Task: estimate the RPBE result for AlB2-type ZrB₂ [No. 191] (under 10 GPa pressure).
Answer: mean atomic volume 10.0 Å³ per atom
In the lab, ZrB2 (P6/mmm) at ambient pressure shows a volume of 10.18 Å³/atom (diffraction).

Task: estimate the r²SCAN result for W₃Ag [No. 65].
Answer: mean atomic volume 16.2 Å³ per atom

Task: estimate the SevenNet-0 (machine-learned potential) result for Mg2FeBr6 [Fm-3m].
Answer: mean atomic volume 24.8 Å³ per atom

Task: estimate the GFN1-xTB (tight binding) result for hexagonal close-packed Ti.
Answer: mean atomic volume 18.3 Å³ per atom
When Ti (P63/mmc) is measured, the volume is 17.64 Å³/atom (diffraction).

Q: What does AM05 give for L12 ScAl₃?
A: The mean atomic volume is 16.9 Å³ per atom.

Q: What does Vashishta (force field) give for InP (under 1.5 GPa pressure)?
A: The mean atomic volume is 24.8 Å³ per atom.
When InP (F-43m) at ambient pressure is measured, the volume is 25.27 Å³/atom (diffraction).

Q: What does PET-MAD-S 1.6 (machine-learned potential) give for rutile SnO₂ [No. 136] (under 8 GPa pressure)?
A: The mean atomic volume is 11.6 Å³ per atom.
Experiment gives SnO2 (P42/mnm) at ambient pressure a volume of 11.92 Å³/atom (diffraction).

Q: What does LDA give for Sc₃BPb [No. 221]?
A: The mean atomic volume is 19.2 Å³ per atom.
In the lab, Sc3BPb (Pm-3m) shows a volume of 19.75 Å³/atom (diffraction).

Q: What does Buckingham (force field) give for anatase TiO₂ (under 2.5 GPa pressure)?
A: The mean atomic volume is 11.2 Å³ per atom.
When TiO2 (I41/amd) at ambient pressure is measured, the volume is 11.17 Å³/atom (diffraction).

Q: What does rigid-ion Morse (force field) give for tetragonal GeO₂ (relaxed from the rutile structure)?
A: The mean atomic volume is 9.4 Å³ per atom.
In the lab, it shows a volume of 9.22 Å³/atom (diffraction).

Task: estimate the MEAM (force field) result for AlN (uniaxial strain ∥ [1-100]: +3%).
Answer: mean atomic volume 10.5 Å³ per atom
When unstrained AlN (P63mc) is measured, the volume is 10.43 Å³/atom (diffraction).

Task: estimate the PBEsol result for B3 AlP (uniaxial strain ∥ [001]: +1%).
Answer: mean atomic volume 20.5 Å³ per atom